DFT results

Task: estimate the PBEsol result for ScZr4Cd in Cmmm (remark: without LO-TO splitting).
Answer: highest zone-center phonon 197 cm-1

Task: estimate the PET-OMat-S (machine-learned potential) result for In3BN4 in P-43m (remark: without LO-TO splitting).
Answer: highest zone-center phonon 654 cm-1

Q: What does r2SCAN give for Ca3GeO in Imma (remark: without LO-TO splitting)?
A: The highest zone-center phonon is 389 cm-1.

Task: estimate the PBEsol result for CoNiTa in P6_3/mmc (in the TaIrCo lattice) (remark: without LO-TO splitting).
Answer: highest zone-center phonon 217 cm-1

Task: estimate the r2SCAN result for AuAgRh2Hf8 in I4/mmm (-3% biaxial strain in (110), no Poisson relaxation) (remark: without LO-TO splitting).
Answer: highest zone-center phonon 191 cm-1

Task: estimate the rVV10 result for Zn2SeCl2 in P-3m1 (on the lattice of Zn2SCl2) (remark: without LO-TO splitting).
Answer: highest zone-center phonon 268 cm-1

Q: What does r2SCAN give for Pb2CsF5 in I4/mmm (remark: without LO-TO splitting)?
A: The highest zone-center phonon is 307 cm-1.

Measurements on BAs (zinc blende, F-43m) at ambient pressure find a highest zone-centre phonon of 698 cm⁻¹ (single crystal, 294 K, Raman spectroscopy).
Q: What does r2SCAN+D4 give for cubic boron arsenide in F-43m (6 GPa) (remark: without LO-TO splitting)?
A: The highest zone-center phonon is 732 cm-1.

Q: What does HSE06 give for In3Rh2 in P-3m1 (under uniaxial strain of -2.4% in the [0001] direction, other dimensions fixed) (remark: without LO-TO splitting)?
A: The highest zone-center phonon is 220 cm-1.

Task: estimate the GFN1-xTB (tight binding) result for Al6P3SbAs2 in Cm (in the Ga6P3SbAs2 lattice) (remark: without LO-TO splitting).
Answer: highest zone-center phonon 366 cm-1

Q: What does MACE-MPA-0 (machine-learned potential) give for PtRh2Ir in I4/mmm (remark: without LO-TO splitting)?
A: The highest zone-center phonon is 199 cm-1.

Q: What does rVV10 give for Zr2TaS5Se in P3m1 (remark: without LO-TO splitting)?
A: The highest zone-center phonon is 367 cm-1.